| formula | symmetry | case | measured | theory | remark | result |
|---|---|---|---|---|---|---|
| tetragonal Al2GeTe | I-42d, No. 122 | Se_Te defect, 1/10 substitution | - | HISS | - | calculated largest gap near EF 1.872 eV; calculated HOMO-LUMO gap 1.872 eV |
| AlPO4 | Cmcm | neutral O vacancy (3-fold site), 48-atom cell | undoped AlPO4 (phase not stated): optical gap 8.1 eV | B3LYP | - | calculated largest gap near EF 6.199 eV; calculated HOMO-LUMO gap 6.199 eV |
| tetragonal manganese telluride | I-4m2, No. 119 | Se_Te defect, 1/16 substitution | undoped MnTe (NiAs type, P63/mmc): band gap 1.27 eV | HSEsol | - | calculated largest gap near EF 2.756 eV; calculated HOMO-LUMO gap 2.756 eV; total spin magnetic moment of the cell 0.000 μB; maximum atom-resolved spin moment 4.572 μB |
| orthorhombic BaLaNO | Pmc21, No. 26 | V_La^× defect, cell size N_atoms = 32 | - | HSE06 hybrid DFT | doubtful: the run may have ended in a false, metastable or unconverged electronic or spin state | calculated largest gap near EF 0.698 eV; calculated HOMO-LUMO gap 0.000 eV |
| CaSbO4 | P-1 | Cl substituting for O (site 2 of 4), 1 in 16 | - | PBEsol+D3 | doubtful | calculated largest gap near EF 1.164 eV |
| monoclinic ZrTiGe2O8 | Cm, No. 8 | - | - | DFT-LDA | - | calculated largest gap near EF 2.810 eV; calculated HOMO-LUMO gap 2.810 eV |
| trigonal MgCd3Hg2Te6 | P3m1, No. 156 | Ag_Cd defect (site 1 of 3), 1/9 substitution | - | HSE06 hybrid DFT | doubtful | calculated largest gap near EF 0.768 eV |
| triclinic InClBr2 | P1, No. 1 | Se_Cl defect (site 2 of 2), 1/8 substitution | - | HSE06+D3(BJ) | doubtful | calculated largest gap near EF 1.872 eV |
| alpha-gallium oxide | R-3c, No. 167 | Ta_Ga defect, 1/16 substitution | undoped Ga2O3 (α, corundum, R-3c): band gap 5.1 eV | DFT-LDA | doubtful: the moment doesn't fit the electron count, so bands are partly filled on this k-mesh | calculated largest gap near EF 2.723 eV; calculated HOMO-LUMO gap 0.000 eV |
| Cu2ZnSiSTe3 | Cm | Ga substituting for Zn, 1 in 4 | - | HSE06 hybrid DFT | - | calculated largest gap near EF 0.431 eV; calculated HOMO-LUMO gap 0.000 eV |
| monoclinic LaTaO4 | P21/c | Sn substituting for Ta, 1 in 4 | - | HSE06 hybrid DFT | - | calculated largest gap near EF 4.688 eV; calculated HOMO-LUMO gap 0.149 eV; total spin magnetic moment of the cell 1 μB; maximum atom-resolved spin moment 0.393 μB |
| orthorhombic Sc4In3N7 | Immm, No. 71 | - | - | HSE06 hybrid DFT | - | calculated largest gap near EF 2.589 eV; calculated HOMO-LUMO gap 2.589 eV |
| MgCd5S4Te2 | Cm | - | - | TM | - | calculated largest gap near EF 0.972 eV; calculated HOMO-LUMO gap 0.972 eV |
| tetragonal Ag2CuAsS4 | I-4, No. 82 | Au_Ag defect (site 1 of 2), 1/8 substitution | - | sX-LDA | doubtful | calculated largest gap near EF 1.221 eV |
| triclinic Ga3Al3PAs5 | P1, No. 1 | - | - | HSE06 hybrid DFT | - | calculated largest gap near EF 2.025 eV; calculated HOMO-LUMO gap 2.025 eV |
| delafossite LaCuO2 | R-3m | W substituting for La, 1 in 8 | - | HSE06 hybrid DFT | - | calculated largest gap near EF 1.757 eV; calculated HOMO-LUMO gap 1.243 eV; total spin magnetic moment of the cell 3 μB; maximum atom-resolved spin moment 1.805 μB |
| orthorhombic germanium dioxide | Pna21, No. 33 | - | GeO2 (rutile, P42/mnm): band gap 4.6 eV (single crystal, spectroscopic ellipsometry) | DFT-LDA | - | calculated largest gap near EF 3.625 eV; calculated HOMO-LUMO gap 3.625 eV |
| ilmenite NiTiO3 | R-3 | Ga substituting for Ti, 1 in 8 | - | DFT (PBEsol) | not the ground state | calculated largest gap near EF 0.625 eV; calculated HOMO-LUMO gap 0.000 eV |
| tetragonal LiCuIn2Se4 | I-42m, No. 121 | V_Se^× defect, cell size N_atoms = 32 | undoped LiCuIn2Se4 (alloy, I-42d): band gap 1.5 eV | DD-PBE0 | - | calculated largest gap near EF 0.905 eV; calculated HOMO-LUMO gap 0.905 eV |
| orthorhombic BiSF | Pnma, No. 62 | Sb_Bi defect, 1/8 substitution | - | r2SCAN+D3(BJ)-ATM | - | calculated largest gap near EF 2.136 eV; calculated HOMO-LUMO gap 2.136 eV |
| monoclinic Zn3S2Se | Pm, No. 6 | V_S^× defect (site 1 of 4), cell size N_atoms = 24 | - | HSE12 | - | calculated largest gap near EF 2.414 eV; calculated HOMO-LUMO gap 2.414 eV |
| monoclinic In2Ga2BAs5 | Cm, No. 8 | - | - | HISS | - | calculated largest gap near EF 1.088 eV; calculated HOMO-LUMO gap 1.088 eV |
| chalcopyrite copper aluminum ditelluride | - | Ni_Al defect, 25% Ni-doped | undoped CuAlTe2 (I-42d): band gap 2.06 eV | HSE06 hybrid DFT | doubtful: the run may have ended in a false, metastable or unconverged electronic or spin state | calculated largest gap near EF 1.222 eV |
| monoclinic ScIn6AlN8 | C2/m, No. 12 | Cd_In defect (site 2 of 3), 1/12 substitution | - | PBE0 | doubtful: the moment doesn't fit the electron count, so bands are partly filled on this k-mesh | calculated largest gap near EF 1.235 eV; calculated HOMO-LUMO gap 0.000 eV; total spin magnetic moment of the cell 0.500 μB; maximum atom-resolved spin moment 0.120 μB |
| Sc2S3 | Fddd | Ni substituting for Sc (site 2 of 2), 1 in 16 | undoped Sc2S3 (Fddd): band gap 2.8 eV | B1WC | doubtful | calculated largest gap near EF 0.731 eV |
| Cd2SnO4 | C2/m | - | - | AM05 | - | calculated largest gap near EF 0.596 eV; calculated HOMO-LUMO gap 0.596 eV |
| rhombohedral Li7TaO6 | R3, No. 146 | - | - | DD-r2SCANH | - | calculated largest gap near EF 7.827 eV; calculated HOMO-LUMO gap 7.827 eV |
| monoclinic ordered Cd0.25Zn0.75O | P21, No. 4 | - | Cd0.25Zn0.75O (alloy, P63mc): band gap 2.46 eV (film, near-band-edge luminescence) | DSH | - | calculated largest gap near EF 2.978 eV; calculated HOMO-LUMO gap 2.978 eV |
| trigonal Sn2PtS3Se3 | P3m1, No. 156 | I_Se defect (site 1 of 3), 1/12 substitution | - | HSE06+D3(BJ) | doubtful | calculated largest gap near EF 0.656 eV |
| wolframite-type ScNbO4 | P2/c | In substituting for Sc, 1 in 4 | undoped ScNbO4 (monoclinic wolframite-type, P2/c): band gap 4.8 eV (powder, UV-vis diffuse reflectance) | revPBE0 | - | calculated largest gap near EF 5.908 eV; calculated HOMO-LUMO gap 5.908 eV |
| rhombohedral KZn2BO3Br2 | R32, No. 155 | S_O defect, 1/12 substitution | undoped KZn2BO3Br2 (R32): optical gap 6.01 eV (UV absorption edge) | DFT-LDA | - | calculated largest gap near EF 3.159 eV; calculated HOMO-LUMO gap 3.159 eV |
| HgZn7SeTe7 | Pm | neutral Se-on-Te antisite (site 7 of 7), 32-atom cell | - | DFT (PBEsol) | - | calculated largest gap near EF 0.356 eV; calculated HOMO-LUMO gap 0.356 eV |